Computed values

Ti3TaCo4 in R-3m by PET-OMat-S (machine-learned potential) (remark: without LO-TO splitting) → highest optical phonon frequency at Γ 282 cm^-1
C3H6N6O5 in P21/c, monoclinic, external pressure of 1.5 GPa by r²SCAN+D3(BJ) (remark: without LO-TO splitting) → highest optical phonon frequency at Γ 3612 cm^-1
Ti2W2N3 in I4/mmm by PET-OMat-S (machine-learned potential) (remark: without LO-TO splitting) → highest optical phonon frequency at Γ 714 cm^-1
In-Zn compound In2Zn5 in R-3m, rhombohedral by PET-OMAD-S (machine-learned potential) (remark: without LO-TO splitting) → highest optical phonon frequency at Γ 189 cm^-1
K2ZrPoO6 in Fm-3m, cubic by PBEsol (remark: without LO-TO splitting) → highest optical phonon frequency at Γ 770 cm^-1
CaCoCuSi2 (calcium cobalt copper silicide) in I-4m2, tetragonal by SevenNet-0 (machine-learned potential) (remark: without LO-TO splitting) → highest optical phonon frequency at Γ 356 cm^-1
Nb3HfSi2Sn2 in P-6m2, hexagonal by PET-OMat-S (machine-learned potential) (remark: without LO-TO splitting) → highest optical phonon frequency at Γ 421 cm^-1
Mg4TiSnO8 (magnesium titanium tin oxide) in P-1, triclinic by rigid-ion Morse (force field) (remark: without LO-TO splitting) → highest optical phonon frequency at Γ 803 cm^-1
Au-Cu compound Au3Cu2 in P-3m1, trigonal by PBEsol (remark: without LO-TO splitting) → highest optical phonon frequency at Γ 216 cm^-1
Sr2AuCuP2 in P-6m2 by PET-OMat-S (machine-learned potential) (remark: without LO-TO splitting) → highest optical phonon frequency at Γ 246 cm^-1
cesium silver bismuth bromide double perovskite, (001) biaxial strain, ε = -1.2% by PBEsol (remark: without LO-TO splitting) → highest optical phonon frequency at Γ 181 cm^-1 [experiment: Cs2AgBiBr6 (Fm-3m): highest zone-centre phonon = 177 cm⁻¹ (by Raman spectroscopy, on a single crystal)]
Ce2Co2PbGeH2 in P4mm, tetragonal by SevenNet-l3i5 (machine-learned potential) (remark: without LO-TO splitting) → highest optical phonon frequency at Γ 906 cm^-1
Ti-Ru-Pd compound Ti4RuPd in P4/mmm, tetragonal by MACE-MPA-0 (machine-learned potential) (remark: without LO-TO splitting) → highest optical phonon frequency at Γ 317 cm^-1
CdNbF6 (cadmium niobium fluoride) in Fm-3m, cubic by PET-MAD-S 1.6 (machine-learned potential) (remark: without LO-TO splitting) → highest optical phonon frequency at Γ 578 cm^-1
TiCoCuZn in F-43m by PBEsol (remark: without LO-TO splitting) → highest optical phonon frequency at Γ 267 cm^-1
Hf-Ta-Zn compound HfTa2Zn3 in P4/mmm, tetragonal by PBEsol (remark: without LO-TO splitting) → highest optical phonon frequency at Γ 219 cm^-1